Computed values

| Crystal | Symmetry | Case | Method | Remark | Result | observed |
|---|---|---|---|---|---|---|
| hexagonal La2O2S | P-3m1 | -1% uniaxial strain parallel to [1-100] | PBEsol | - | E(ε) − E(0) 0.782 meV/atom; stress along the uniaxial loading direction (positive for tension) -1.240 GPa | - |
| CuCl2 | - | nanosheet, uniaxial ΔL/L0 = +2.4% along the in-plane direction orthogonal to a shortest lattice vector | PBEsol | - | net spin moment 0.3 μB/atom | - |
| Ba3In2O6 | I4/mmm | -2.4% biaxial strain in the (001) plane, other dimensions held | SCAN | - | E(ε) − E(0) 20.00 meV/atom; ⟨σ∥⟩ (tension positive) -7.542 GPa | - |
| Pt2CoAl3 | P4/mmm | - | r2SCAN | - | N(E) within ~0.2 eV of EF 0.459 states/eV per atom; isotropic shear modulus μ (Hill approximation) 77.36 GPa; E_VRH 206.2 GPa; elastic stiffness c11 313.8 GPa; elastic stiffness c12 125.3 GPa; elastic stiffness c13 180.0 GPa | - |
| Co2Al2Ge | P-3m1 | - | PET-OMat-S (machine-learned potential) | - | formation energy from the elements -0.4 eV per atom | - |
| MgCl2 | - | sheet, +1% biaxial strain in its plane | PBEsol | - | electron band mass 0.39 m0 | - |
| Al5N4As | R-3m | - | LDA | - | calculated band gap 0.0 eV | - |
| Cd4S2SeTe | P3m1 | -1% uniaxial strain along [0001] | MACE-MPA-0 (machine-learned potential) | - | E(ε) − E(0) 0.494 meV/atom; stress along the uniaxial loading direction (positive for tension) -0.527 GPa | - |
| C4H4Cl2HgN2O | P21/c | at 1.5 GPa | r²SCAN+D3(BJ) | - | V/N 12 Å^3/atom | C4H4Cl2HgN2O (P21/c) at ambient pressure: volume = 13.60 Å³/atom (295 K, diffraction) |
| GeO2 | P21/c | - | r2SCAN | - | minimum optical phonon frequency ω_min at the Γ point (imaginary modes negative) -54.83 cm^-1 | - |
| Rh4P4Se3S | R3 | - | PBEsol | doubtful | electron band mass 1.05 m0 | - |
| LiRuO3 | R3c | - | r2SCAN | - | formation energy from the elements -1.5 eV per atom | - |
| Pb3Cd2S5 | R-3m | - | LAK | doubtful: it includes the strain energy of another functional's geometry | formation energy from the elements -0.7 eV per atom | - |
| Zr5Zn2Al | I4/mmm | - | PET-MAD-S 1.6 (machine-learned potential) | - | elastic stiffness c44 57.59 GPa; Voigt-Reuss-Hill Poisson ratio ν_VRH 0.295; longitudinal wave speed cL in a polycrystal 4.534 km/s; vt (polycrystal) 2.443 km/s; Debye temperature from elastic constants 300.8 K | - |
| Zn2HgSe3 | P1 | - | HSE06 | - | calculated direct band gap 1.224 eV; mh* (harmonic average over directions) 0.456 m0 | - |
| Ti3Co2Au3 | P-62m | - | PBEsol | - | V/N 15 Å^3/atom | - |